Simulation summary

The (010) face of In4 Sn1 in C2/m (3.6 Å thick) was studied in PBE (remark: doubtful), where its DOS near EF (about ±0.2 eV) equals 0.401 states/eV per atom.
Within r2SCAN, nitrogen on the oxygen site (site 1 of 3) in B-Ta₂O₅ (N doping level: 10%) (remark: doubtful) is found to have a largest local spin magnetic moment μ_spin of 0.544 μB.
Within PET-OMat-S+D3(BJ) (machine-learned potential), a neutral phosphorus monovacancy (5-fold site) in Cu1 P2 in P2₁/c (24-atom supercell, P-rich conditions) is found to have an energy of formation of 2.3 eV.
Within Stillinger-Weber (force field), Se1 Te2 Zn3 in Imm2 is found to have a K0 of 69 GPa.
ordered In₀.₂Al₀.₃Ga₀.₅N in Pm was studied in PBEsol, where its crystal density equals 6.836 g cm⁻³, its average nearest-neighbour interatomic distance equals 2.107 angstrom, its lattice constant a equals 5.216 angstrom, its cell parameter along the b axis equals 3.010 angstrom, its unit-cell edge length c equals 12.49 angstrom and its interaxial angle β in the conventional cell equals 98.02 °.
Within LDA, the (100) face of Co2 Si2 Zr1 in I4/mmm (5.6 Å thick) is found to have a work function Φ of 4.8 eV.
Bi2TeSe2 in C2/m was studied in HSE06, where its calculated E_gap equals 0.5 eV. Experiment gives Bi2TeSe2 (alloy, R-3m) a band gap of 0.25 eV (ARPES at 10-80 K).
Within HSE06@PBE, the (001) face of baddeleyite-type HfO₂ (5.2 Å thick) is found to have a calculated E_gap of 6.2 eV. In experiments on bulk HfO2 (monoclinic, P21/c), the band gap is 5.7 eV.
A neutral gallium monovacancy (4-fold site) in Al2 Ga2 Pt1 Zn1 in R3m (supercell size: 24 atoms) was studied in PBEsol, where its average nearest-neighbor outward relaxation at the defect site equals -0.085 angstrom and its largest displacement of a host atom equals 0.233 angstrom.
Within MS2, WSiC2 in P3m1 is found to have a DOS near EF (about ±0.4 eV) of 0.290 states/eV per atom.
Within WC, the (110) face of ordered Ta₀.₂₅Nb₀.₇₅ in Fm-3m (7.0 Å thick) is found to have a DOS near EF (about ±0.2 eV) of 1.391 states/eV per atom.
Within r2SCAN, As1 B1 P1 Tl1 in R3m is found to have a DOS near EF (about ±0.4 eV) of 0.108 states/eV per atom.
Within r2SCAN+rVV10, the (100) surface of Ti2Mo2CN in I-4m2 (6.3 Å film) is found to have a DOS near EF (about ±0.2 eV) of 0.706 states/eV per atom.
Within PBE, gallium on the zinc site (site 3 of 4) in Mg1 O3 Zn2 in P3m1 (on 1 of 12 sublattice sites) is found to have an energy of substitution of -0.1 eV.
Within PBE, the (110) surface of zinc-blende GaN in F-43m (9.7 Å film) is found to have a calculated E_gap of 1.5 eV. Experimentally, bulk GaN (cubic, F-43m) has a band gap of 3.3 eV.
Within PBE, oxygen on the fluorine site in perovskite CsCdF₃ (O doping level: 16.7%) is found to have a net spin magnetisation per cell of 1 μB and a largest local spin magnetic moment μ_spin of 0.519 μB.
The (010) face of As1 Ga1 In2 Sb2 in Imm2 (6.6 Å thick) was studied in r2SCAN, where its calculated E_gap equals 0.2 eV.
Within PBEsol, rock-salt ZrC in Fm-3m is found to have a DOS near EF (about ±0.2 eV) of 0.153 states/eV per atom and an average band velocity magnitude at EF of 5.633 10⁵ m/s.
Within LDA, orthorhombic Mo₂NiB₂ is found to have a ΔEf of -0.5 eV/atom.
The (100) face of perovskite NaSbO₃ in Pnma (8.2 Å thick) was studied in HSE06@PBE, where its electron affinity χ equals 5.0 eV.
Cd substituting for Ga in Al3GaO6 in R3 (1 in 4) was studied in RPBE (remark: doubtful: a missing or small moment may come from starting with too little spin, or none), where its calculated largest eigenvalue gap in the neighborhood of the Fermi level equals 4.394 eV. When Al3GaO6 (alloy, R-3c) is measured, the band gap is 7.88 eV (film, XPS energy-loss onset).
Within LDA, Sn2AsBr in Pmn21 (remark: doubtful: it includes the strain energy of another functional's geometry) is found to have a ΔEf of -0.4 eV/atom.
Within LDA, the (010) face of Ca2 Sn1 Zn1 in Amm2 (4.4 Å thick) (remark: doubtful: it includes the strain energy of another functional's geometry) is found to have a surface energy of 0.7 J m-2.
Within SevenNet-0 (machine-learned potential), barium on the lanthanum site (site 2 of 2) in C-type La₂O₃ (on 1 of 16 sublattice sites) is found to have an energy of substitution of 3.3 eV.